When a (110) slab of Mg-Zn-Sn compound Mg₄ZnSn₃ (space group P4/mmm, no. 123) (film 4.5 angstroms in thickness) is calculated with r2SCAN meta-GGA, the surface energy is 0.58 J/m2. When Li17CoO18 (space group R3m) (far pair) is calculated with r2SCAN+rVV10, the net spin moment of the cell is 10 μB and the largest spin moment on one atom is 3.023 μB. When DyCu2Si2 (space group I4/mmm) is calculated with HISS, the density of states within about 0.2 eV of the Fermi level is 0.170 states/eV per atom, the spin polarisation near the Fermi level is 1.11 % and the largest spin moment on one atom is 5.045 μB. Experiment gives it an ordered moment of 8.2 μB (for Dy, neutron powder diffraction). When Se substituting for O (site 6 of 8) in V3GaO8 (space group P1) (1 in 24) is calculated with r2SCAN meta-GGA (remark: doubtful: the cells may differ in a second way, such as a distortion that only some of them made, so their differences needn't come from the stated change), the largest spin moment on one atom is 1.048 μB. When the neutral point defect V_Ta (site 1 of 2) in tantalum telluride (TaTe₃) (space group P2₁/m, no. 11) (tantalum-rich, 32 atoms/cell) is calculated with N12 (remark: doubtful: it includes the strain energy of another functional's geometry), the defect formation energy is 2.52 eV. When the point defect Sc_Ba in barium lanthanum ruthenium oxide (Ba₂LaRuO₆) (space group R3̄, no. 148) (substituted fraction x = 1/6) is calculated with HSE12 (remark: not the ground state), the calculated gap between filled and empty levels is 0.455 eV, the net spin moment of the cell is 8 μB and the largest spin moment on one atom is 1.918 μB. When the point defect Cl_O (next to 4 Mg and 2 Ni) in magnesium nickel oxide (MgNiO₂) (space group Pmmm, no. 47) (substituted fraction x = 1/24) is calculated with HSE06 hybrid DFT, the calculated gap between filled and empty levels is 0.934 eV, the net spin moment of the cell is 1 μB and the largest spin moment on one atom is 1.696 μB. When cesium copper manganese iodide (Cs₂CuMnI₆) (space group I4/mmm, no. 139) is calculated with DFT (PBEsol), the shear modulus (Hill average) is 7.91 GPa, the Young's modulus (Hill average) is 19.79 GPa, the elastic constant C11 is 22.64 GPa, the elastic constant C12 is 8.26 GPa, the elastic constant C13 is 6.62 GPa and the elastic constant C33 is 31.67 GPa.